DFT results

| crystal | symmetry | case | theory | remark | result | expt. |
|---|---|---|---|---|---|---|
| rhombohedral Pt2Cu2Al | R-3m, rhombohedral | neutral vacancy on the Al sublattice (VAl), 35-atom supercell, referenced to the pure elements | PBEsol | - | defect formation enthalpy ΔHf 1.1 eV | - |
| Pb2SeTe | P4/mmm | Cl substituting for Se (site 1 of 2), 1 in 6 | PBEsol | - | computed energy of the lowest unoccupied state relative to the highest occupied state 0.000 eV; computed largest Eg near the Fermi energy 0.292 eV | undoped PbSe0.5Te0.5 (alloy, Fm-3m): band gap 0.3 eV (300 K, optical gap) |
| rhombohedral BiSbTe3 | R3m, rhombohedral | 2D sheet, layer number N = 1 | rev-vdW-DF2 | - | ionization potential (IP) 5.3 eV | - |
| tetragonal MnPdAl2(110) surface | P4/mmm, tetragonal | film thickness 6.0 Å | PBEsol | - | average nearest-neighbor distance 2.587 angstrom; height difference between the highest and lowest nuclei in the film 4.159 angstrom; closest atom–atom distance 2.550 angstrom | - |
| hexagonal LaNiP | P63/mmc, hexagonal | substitutional Se impurity at the P site (SeP), site fraction 1/12 | r2SCAN+rVV10 | - | substitutional energy -0.2 eV | - |
| cubic Ba2ScTiO6 | Fm-3m, cubic | - | LDA | - | computed electronic band gap 0.0 eV | - |
| monoclinic AgCd2GaSe4(010) surface | Cm, monoclinic | film thickness 4.2 Å | r2SCAN+D4 | doubtful: it includes the strain energy of another functional's geometry | surface formation energy 0.3 J m-2 | - |
| PtPdAgAl | P4mm | neutral Pd-on-Ag antisite, 32-atom cell, from the pure elements | HSE06 | doubtful: it includes the strain energy of another functional's geometry | defect formation enthalpy ΔHf -0.1 eV | - |
| tetragonal Zr2TiC3 | I4/mmm, tetragonal | neutral H interstitial (H_i), 30-atom supercell, referenced to the pure elements | MACE-MPA-0 (machine-learned potential) | - | defect formation enthalpy ΔHf 0.3 eV | - |
| trigonal InSnO3 | P-31m, trigonal | - | PBEsol | - | optical transition energy (median) 5.481 eV | - |
| triclinic TiMo3Se3Te5 | P1, triclinic | substitutional S impurity at the Se site (SSe) (next to 1 Mo and 2 Ti), site fraction 1/6 | TASK | - | DOS near EF (about ±0.4 eV) 0.382 states/eV per atom | - |
| tetragonal YZn6Ga2 | P4/mmm, tetragonal | - | optPBE-vdW | - | DOS near EF (about ±0.4 eV) 0.256 states/eV per atom | - |
| tetragonal Cs2AuBr7 | I4/mmm, tetragonal | neutral native Br interstitial (Br_i), 30-atom supercell, referenced to the pure elements | r²SCAN | doubtful: the cell, or its vacuum, may be too small for this result | defect formation enthalpy ΔHf 1.1 eV | - |
| rhombohedral MgHf2C | R-3m, rhombohedral | - | PBEsol | - | formation energy per atom -0.5 eV per atom | - |
| CuTa2O6 | P-1 | (100) surface, 14.6 Å film | MACE-MPA-0 (machine-learned potential) | not the ground state | surface formation energy 0.7 J m-2 | - |
| trigonal ordered BaAl0.75In0.25SnH | P3m1, trigonal | - | MACE-MPA-0 (machine-learned potential) | - | volume per atom 25 Å³ per atom | - |